First-principles data

| crystal | space group | system | theory | remark | result | observed |
|---|---|---|---|---|---|---|
| cubic W | Pm-3n, #223 | - | DFT-PBEsol | - | electronic DOS in a window of about ±0.2 eV centered on the Fermi energy 0.300 states/eV per atom | - |
| delta-GaSe | - | sheet, 2-layer slab | DFT (LDA) | - | calculated minimum direct band gap 1.449 eV | GaSe (P63mc): band gap 2.3 eV (film, 3 layers, 77 K, scanning tunnelling spectroscopy) |
| orthorhombic ZrGeO₄(100) surface | Cmmm, #65 | 13.1 Å thin film | DFT-PBEsol | - | E_vac − E_CBM 6.6 eV | - |
| tetragonal ordered Ge₂.₅Si₀.₅N₄ | I-4, #82 | neutral silicon on the germanium site (site 1 of 2), 28-atom supercell | PW91 | - | calculated largest energy gap near the Fermi level 2.526 eV; calculated ε(lowest unoccupied) − ε(highest occupied) 2.526 eV | - |
| antiperovskite Sr₃PbO | Pm-3m, #221 | neutral lead-site vacancy, 40-atom supercell, elemental reference states | optB86b-vdW | doubtful: it includes the strain energy of another functional's geometry | defect formation energy 3.7 eV | - |
| PdPtGeSi | Pmn21 | (100) surface, 5.4 Å film | DFT-PBE | - | work function Φ 4.7 eV | - |
| orthorhombic PtAuSn₈ | C222, #21 | - | DFT-PBE | - | V/N 26 Å³ per atom | - |
| Si3CGe2 | I-4m2 | (100) surface, 5.4 Å film | PET-OMAD-S (machine-learned potential) | - | specific surface energy 1.2 J/m^2 | - |
| HfTa2C3 | Immm | (001) surface, 4.8 Å film | DFT-PBE | - | work function Φ 4.3 eV | - |
| triclinic ordered Sn₁.₅SiGe₀.₅C₂ | P1, #1 | - | DFT-HSE06 | doubtful: it includes the strain energy of another functional's geometry | energy relative to the composition-weighted average of Si₅C₄Ge and Sn₅C₄Ge in their I-4 forms 36.55 meV atom⁻¹ | - |
| orthorhombic K₂Se₃ | Cmc2₁, #36 | - | HSE06@PBE | - | calculated E_g 1.3 eV | - |
| wurtzite InAs | P6₃mc, #186 | - | DFT-HSE06 | - | calculated E_g 0.2 eV | InAs (wurtzite, P63mc): band gap 0.44 eV (nanostructure, 300 K, polarized photocurrent spectroscopy) |
| orthorhombic ordered Hf₀.₅Zr₀.₅O₂(100) surface | Pmmn, #59 | 7.1 Å thin film | PBE0@PBE | - | ionization potential (IP) 7.4 eV | - |
| tetragonal NiSi₃P₄ | I-42m, #121 | - | PBE0 | - | calculated largest energy gap near the Fermi level 1.657 eV; calculated ε(lowest unoccupied) − ε(highest occupied) 1.657 eV | - |
| rhombohedral Sn₃S₅Se | R3, #146 | sheet, 1-layer | HSE06@PBE | doubtful | ionization potential (IP) 7.2 eV | - |
| trigonal In₆Ga₆TeS₂Se₉ | P31m, #157 | - | PBE+D3(BJ) | - | V/N 27 Å³ per atom | - |